{"compound": "Cr3Si", "space_group": "Pm-3n", "system": "(110) plane strained biaxially by -3.6%", "method": "DFT-r2SCAN", "D_calc [g/cm³]": 7.134, "mean NN distance [Å]": 2.259, "smallest first-neighbour distance of silicon [Å]": 2.432, "longest Si bond length in the first coordination shell [Å]": 2.547, "strain perpendicular to the (110) plane [%]": 2.569, "lab value": "unstrained Cr3Si (A15, Pm-3n): density = 6.52 g/cm³ (pycnometric)"}
{"compound": "Sn2Rh", "space_group": "Fm-3m", "system": "(001) plane strained biaxially by +2%", "method": "HISS", "remark": "without LO-TO splitting", "ω_max(Γ) [cm-1]": 164}
{"compound": "Zn2Cd2S3Se", "space_group": "P3m1", "method": "DFT-PBEsol", "remark": "doubtful", "static dielectric constant κ": 10.0}
{"compound": "LaPb2", "space_group": "I41/amd", "method": "DFT-PBEsol", "formation energy per atom [eV per atom]": -0.35, "lab value": "LaPb2 (phase not stated): formation enthalpy = -180.8 kJ/mol (direct isoperibol calorimetry)"}
{"compound": "PtZnTiMg", "space_group": "F-43m", "method": "r2SCAN+SOC", "DOS within ~0.2 eV of E_F [states/eV per atom]": 0.444, "average v_F [10⁵ m/s]": 2.843}
{"compound": "La2SeS3", "space_group": "Imm2", "method": "HISS+SOC", "theoretical E_gap [eV]": 2.87}
{"compound": "NiHfP", "space_group": "P-6m2", "system": "(0001) plane strained biaxially by +2.4%", "method": "DFT-HSE06", "lowest q = 0 optical phonon frequency ν_opt (minus sign if imaginary) [cm-1]": 137.2}
{"compound": "PtPdSi4", "space_group": "P4/mmm", "system": "at 5 GPa", "method": "OFR2", "DOS within ~0.2 eV of E_F [states/eV per atom]": 0.304}
{"compound": "Cd2ZnPt6Rh3", "space_group": "C2/m", "method": "DFT-PBEsol", "formation energy per atom [eV per atom]": -0.20}
{"compound": "Sn6SiC", "space_group": "P3m1", "method": "BEEF-vdW", "DOS within ~0.2 eV of E_F [states/eV per atom]": 0.309}
{"compound": "MgScTa", "space_group": "I4mm", "method": "DFT-r2SCAN", "bulk resistivity at room temperature [uOhm cm]": 55.7}
{"compound": "fergusonite LaNbO4", "space_group": "C2/c", "method": "DFT-PBEsol", "remark": "without LO-TO splitting", "ω_max(Γ) [cm-1]": 783, "lab value": "highest zone-centre phonon = 803 cm⁻¹ (at room temperature, by Raman spectroscopy, on a polycrystal)"}
{"compound": "Al4GaP5", "space_group": "I-4m2", "system": "at the lattice parameters of GaAl4As5", "method": "DFT-r2SCAN", "lowest q = 0 optical phonon frequency ν_opt (minus sign if imaginary) [cm-1]": 91.85, "relative permittivity ε_r (electronic contribution, averaged over directions)": 8.021, "directionally averaged long-wavelength refractive index": 2.832, "refractive index difference n_e − n_o": -0.009}
{"compound": "BiLiTe2", "space_group": "R-3m", "method": "DFT-PBEsol", "remark": "doubtful", "relative permittivity ε_r (electronic contribution, averaged over directions)": 17.45, "directionally averaged long-wavelength refractive index": 4.178}
{"compound": "PtCd2BaSi", "space_group": "I4mm", "method": "DFT-PBEsol", "DOS within ~0.2 eV of E_F [states/eV per atom]": 0.454, "Hill-averaged shear modulus G_H [GPa]": 27.00, "isotropic Young's modulus in the Voigt–Reuss–Hill (VRH) scheme [GPa]": 71.83, "elastic stiffness coefficient c11 [GPa]": 109.9, "elastic stiffness coefficient c12 [GPa]": 31.02, "elastic stiffness coefficient c13 [GPa]": 62.69}
{"compound": "NiGe", "space_group": "Pmmn", "method": "optB88-vdW", "volume [Å³ per atom]": 13.5, "lab value": "NiGe (Pnma): volume = 13.40 Å³/atom (diffraction)"}
{"compound": "Zn2Mg4S4TeSe", "space_group": "Cm", "system": "+3% [001]/[010] shear strain", "method": "DFT-PBEsol", "lowest q = 0 optical phonon frequency ν_opt (minus sign if imaginary) [cm-1]": 56.84}
{"compound": "InPd5Sb", "space_group": "P4/mmm", "method": "BEEF-vdW", "DOS within ~0.2 eV of E_F [states/eV per atom]": 0.222}
{"compound": "IrCa2H5", "space_group": "I4mm", "method": "r2SCAN+rVV10", "effective mass of electrons [m0]": 0.59}
{"compound": "VMo4TaC3", "space_group": "P3m1", "method": "DFT-PBEsol", "remark": "without LO-TO splitting", "ω_max(Γ) [cm-1]": 685}
{"compound": "Mn3ZnTe4", "space_group": "R3m", "method": "DFT-PBEsol", "remark": "not the ground state", "formation energy per atom [eV per atom]": 0.02}
{"compound": "Cd2BeTe3", "space_group": "Cc", "method": "DFT-r2SCAN", "remark": "without LO-TO splitting", "ω_max(Γ) [cm-1]": 424}
{"compound": "MoGeO2", "space_group": "C2/m", "method": "HSE12s", "theoretical E_gap [eV]": 0.00}
{"compound": "SnScIO6", "space_group": "P312", "system": "(0001) plane strained biaxially by -1.2%", "method": "DFT-PBEsol", "remark": "without LO-TO splitting", "ω_max(Γ) [cm-1]": 619}